DFT results

ZrLa2CaO6 (space group P2_1/c); PBE; formation energy -3.33 eV per atom
CLLC (space group P4/mmm); PET-MAD-S 1.6 (machine-learned potential); formation energy -2.43 eV per atom
AlY2BN4 (space group Pm); MS2 (remark: doubtful: it includes the strain energy of another functional's geometry); formation energy -1.22 eV per atom
yttrium tantalate (space group P-4m2); WC (remark: doubtful: it includes the strain energy of another functional's geometry); formation energy -3.25 eV per atom; vs expt.: YTaO4 (M' monoclinic, P2/c): formation enthalpy -2067 kJ/mol (powder, 298 K, oxide melt solution calorimetry with literature oxide enthalpies)
Cu3Co3VNb (space group P-4m2); PBE (remark: doubtful: it includes the strain energy of another functional's geometry); formation energy 0.11 eV per atom
GeSn2S3Se3 (space group Cm); optB88-vdW; formation energy -0.29 eV per atom
Zr3CN2 (space group C2/m); PBEsol; formation energy -1.64 eV per atom
TaWSSe3 (space group P3m1); optB88-vdW (remark: doubtful: it includes the strain energy of another functional's geometry); formation energy -0.76 eV per atom
Zr3Si3N8 (space group C2); SevenNet-0 (machine-learned potential); formation energy -1.14 eV per atom
Li2BeSiO4 (space group Pc); PBEsol; formation energy -2.70 eV per atom
PbAl2MgO6 (space group P4/mmm); PBE; formation energy -1.95 eV per atom
ZnLu2EuO5 (space group I4/mcm); PBE+U; formation energy -3.27 eV per atom